Calculated properties

Task: estimate the MACE-MPA-0 (machine-learned potential) result for Co5Ge2Si3 (space group C2/m) (-1.5% biaxial strain in the (001) plane).
Answer: energy relative to the unstrained cell 3.581 meV/atom and mean in-plane stress, positive in tension -3.621 GPa

Q: What does LDA give for 4H-CSi ((0001) biaxial strain, ε = +1%) (remark: doubtful: the result may have an error that comes from the set-up or the analysis)?
A: The mean electron effective mass is 0.34 electron masses.
In the lab, unstrained CSi (4H, P63mc) shows an electron mass of 0.36 m_e (conductivity).

Q: What does PW91 give for CoCu (space group P-3m1, no. 164) (remark: doubtful: it includes the strain energy of another functional's geometry)?
A: The formation energy is 0.06 eV per atom.

Task: estimate the HSE06@PBE result for As2HKO6 (space group P21/c, no. 14) ((100) biaxial strain, ε = +3.6%).
Answer: theoretical smallest direct gap 4.453 eV

Q: What does r2SCAN+D3(BJ) give for AlB5N6 (space group P-62m, no. 189) (-1.5% strain applied along the [1-100] axis)?
A: The volume is 9.4 Å³ per atom.

Q: What does LDA give for ordered PtGe0.5Si0.5 (space group Pmc21, no. 26) ((001) biaxial strain, ε = +1%)?
A: The density of states within about 0.2 eV of the Fermi level is 0.241 states/eV per atom.

Task: estimate the HSE06 result for In2PAs (space group P-4m2).
Answer: theoretical band gap 0.70 eV

Task: estimate the WC result for HfGeO4 (space group P-421m).
Answer: mean electron effective mass 0.42 electron masses

Q: What does PBE give for a free-standing 2D crystal of GeSe (remark: without LO-TO splitting)?
A: The highest zone-center phonon frequency is 232 cm⁻¹.

Task: estimate the GFN1-xTB (tight binding) result for As5Ga7P2 (space group R3m, no. 160).
Answer: lowest optical phonon at the zone centre (negative if imaginary) 30.94 cm⁻¹

Q: What does HSE06@PBE give for MgO3Zn2 (space group Cm, no. 8) ((100) biaxial strain, ε = +2.4%)?
A: The theoretical smallest direct gap is 3.206 eV.
Experiment gives MgO3Zn2 (alloy, P63mc) a band gap of 3.99 eV (film, optical transmission).

Q: What does PBEsol give for NiPt (space group R-3m, no. 166)?
A: The density of states within about 0.2 eV of the Fermi level is 1.436 states/eV per atom, the mean Fermi velocity is 3.427 10⁵ m/s, the spin polarisation near the Fermi level is -62.05 % and the largest spin moment on one atom is 0.791 μB.
Experimentally, Ni0.5Pt0.5 (alloy, Fm-3m) has an ordered moment of 0.28 μB (for Ni, magnetic diffuse neutron scattering).